DFT results

We ran HSE03 on SrTi2SnO6 (P4/mmm) and found that its calculated minimum direct band gap is 2.459 eV.
When GeS (R3m) (-1% uniaxial strain along [0001]) is calculated with PBEsol, the calculated minimum direct band gap is 0.247 eV. When unstrained GeS (Pnma) is measured, the smallest direct gap is 1.7 eV (single crystal, 20 K, photoreflectance).
When BiI₄Li (Imma) (-0.5% equibiaxial strain in (001)) is calculated with HSE06@PBE, the calculated minimum direct band gap is 2.668 eV.
We ran HSE06@PBE on Ge₂Mg₃N₈Si₂Sn (P1) and found that its calculated minimum direct band gap is 2.818 eV.
We ran PBEsol on As₂GaIn (Cm) (+1.6% uniaxial strain parallel to [010]) (remark: doubtful: the gap is so narrow that the bands may be crossed or inverted) and found that its calculated minimum direct band gap is 0.034 eV. In the lab, Ga0.5In0.5As (alloy, F-43m) shows a band gap of 0.72 eV (polycrystal, 300 K, direct, n = 5e16 to 2.5e18 cm-3, photoconductivity).
We ran vdW-DF-cx on Se₂Te₅Zn₇ (R3m) (-2.4% equibiaxial strain in (0001)) and found that its calculated minimum direct band gap is 0.400 eV.
When K₂S₃ (Cmc2₁) (+3% equibiaxial strain in (001)) is calculated with PBEsol, the calculated minimum direct band gap is 1.321 eV.
We ran HSE06@PBE on 3C-CSi ((111)-plane biaxial strain: +1%, cell clamped out of plane) and found that its calculated minimum direct band gap is 5.674 eV. When unstrained CSi (cubic, F-43m) is measured, the smallest direct gap is 6.0 eV (300 K).
We ran PBE0@PBE on MgSnO3 (R3c) (-3% uniaxial strain along [0001]) and found that its calculated minimum direct band gap is 4.827 eV.
We ran PW91 on HfO₈Si₂Ti (I4̄m2) and found that its calculated minimum direct band gap is 2.772 eV.
When a sheet of MoSeTe is calculated with HSE06@PBE, the calculated minimum direct band gap is 1.663 eV.
When an ultrathin sheet of SSe₅Sn₃ is calculated with RPBE, the calculated minimum direct band gap is 0.931 eV.